Simulation summary

r2SCAN+SOC gives CaHgZn2Te4 in I-4 an atomic volume of 33.7 A^3/atom. SevenNet-l3i5 (machine-learned potential) predicts that SnScAgO4 in I-4 has an atomic volume of 18.7 A^3/atom. EAM (force field) gives Al3PdZr2 in R-3m (remark: doubtful: it relaxed to a cell whose proportions differ from the given one's by over 8%) an atomic volume of 18.3 A^3/atom. PET-OMat-S (machine-learned potential) predicts that Hg2Cd3S4Se in R3m (+3% biaxial strain in the (0001) plane) has an atomic volume of 28.2 A^3/atom. PBEsol gives IrB (iridium monoboride) in Pnma an atomic volume of 11.1 A^3/atom. HSE06 gives Ba3W2N6 in I4/mmm an atomic volume of 16.5 A^3/atom. PBEsol gives Co2YSiP in I4mm an atomic volume of 13.7 A^3/atom. r2SCAN+D3(BJ) gives Li3PS4 in I-42m an atomic volume of 19.0 A^3/atom. PBEsol+D3(BJ) gives Li2BaSe2 in P-3m1 an atomic volume of 23.8 A^3/atom. PBEsol predicts that Ga7P4Sb3 in R3m has an atomic volume of 23.6 A^3/atom. PBEsol gives La2CuAg in R3m an atomic volume of 28.0 A^3/atom. PET-OMAD-S+D3(BJ) (machine-learned potential) predicts that Te2Se in R3m has an atomic volume of 27.1 A^3/atom. LDA gives HgCuAuGeS4 in I-4 an atomic volume of 20.3 A^3/atom. r2SCAN+rVV10 predicts that Zn3CdSe3Te in R3m has an atomic volume of 25.2 A^3/atom. SOGGA gives AlZn2Ni3 in Cmmm an atomic volume of 11.5 A^3/atom. PET-OMat-S (machine-learned potential) gives Be5Se2Te3 in I-4m2 (pressure: 3 GPa) an atomic volume of 19.6 A^3/atom. MS0 gives In2TaAlB8 in P6/mmm an atomic volume of 11.1 A^3/atom. When KO (Cmce) is measured, the volume is 19.10 Å³/atom (diffraction). PET-OMAD-S (machine-learned potential) gives KO (potassium peroxide) in P-62m an atomic volume of 17.7 A^3/atom. BLYP predicts that Ba2TeH2 in P-3m1 (at 8 GPa) has an atomic volume of 25.8 A^3/atom. r2SCAN gives TaMoPt2 in Cmmm an atomic volume of 15.6 A^3/atom. HSE06 gives Ba2SrIn2As4 in C2/m an atomic volume of 30.3 A^3/atom. PBEsol gives SnInAgTe3Se in P1 an atomic volume of 31.7 A^3/atom. LDA predicts that Zr3Mg in I4/mmm (ε_biax = +1.5% in the (001) plane) has an atomic volume of 21.4 A^3/atom. PET-OMAD-S (machine-learned potential) predicts that HfWTiN3 in P-3m1 has an atomic volume of 10.2 A^3/atom.